First-principles data

With r2SCAN, we obtain for NaBe2BO3F2 in No. 155 (at 5 gigapascals) an atomic volume of 8.6 A^3/atom. In the lab, NaBe2BO3F2 (C2) at ambient pressure shows a volume of 10.66 Å³/atom (diffraction).
Calculations on NbWS3Se in P3m1 with GFN1-xTB (tight binding) yield an atomic volume of 17.1 A^3/atom.
Calculations on TiMo in Cmmm (at 16 GPa) with LDA yield an atomic volume of 14.1 A^3/atom.
Calculations on In2GaAlO6 in No. 8 with PBE yield an atomic volume of 11.9 A^3/atom.
With r2SCAN, we obtain for NbC (niobium(IV) carbide) in No. 194 an atomic volume of 11.5 A^3/atom. When NbC (Fm-3m) is measured, the volume is 11.16 Å³/atom (diffraction).
With PBEsol, we obtain for alpha-lithium metaaluminate (biaxially strained by +2.4% in the (0001) plane) an atomic volume of 8.4 A^3/atom. When unstrained LiAlO2 (P41212) is measured, the volume is 10.52 Å³/atom (diffraction).
With MACE-MPA-0 (machine-learned potential), we obtain for SC16 aluminium arsenide an atomic volume of 21.8 A^3/atom. In experiments on AlAs (F-43m), the volume is 22.67 Å³/atom (diffraction).
Calculations on In2AlP2Sb in No. 44 with WC yield an atomic volume of 26.9 A^3/atom.
Calculations on cubic PbHfO3 in Pm-3m (at 2 GPa) with PBE yield an atomic volume of 14.2 A^3/atom. As measured, PbHfO3 (Pbam) at ambient pressure has a volume of 14.12 Å³/atom (diffraction).
Calculations on Cu3In2GaSe6 in No. 115 (biaxially strained by +1% in the (001) plane) with revPBE+D3(BJ) yield an atomic volume of 23.5 A^3/atom.
With r2SCAN, we obtain for tetragonal barium dioxide in No. 139 (remark: doubtful) an atomic volume of 16.6 A^3/atom. Measurements on BaO2 (I4/mmm) find a volume of 16.33 Å³/atom (diffraction).
Calculations on Ba2AuSbS4 in Pmmm (at 1.5 GPa) with PBEsol yield an atomic volume of 26.9 A^3/atom.
Calculations on CdBrI in No. 115 with PET-OMAD-S+D3(BJ) (machine-learned potential) yield an atomic volume of 33.5 A^3/atom.
With PBEsol, we obtain for In2GaAlSb4 in No. 115 an atomic volume of 31.6 A^3/atom.
Calculations on zinc-blende cadmium(II) sulfide ([001] axis strained uniaxially by -3%) with PBEsol+D3(BJ) yield an atomic volume of 24.1 A^3/atom. In experiments on unstrained CdS (F-43m), the volume is 24.81 Å³/atom (diffraction).
With MACE-MPA-0 (machine-learned potential), we obtain for AgCu2Sn in No. 216 an atomic volume of 16.4 A^3/atom.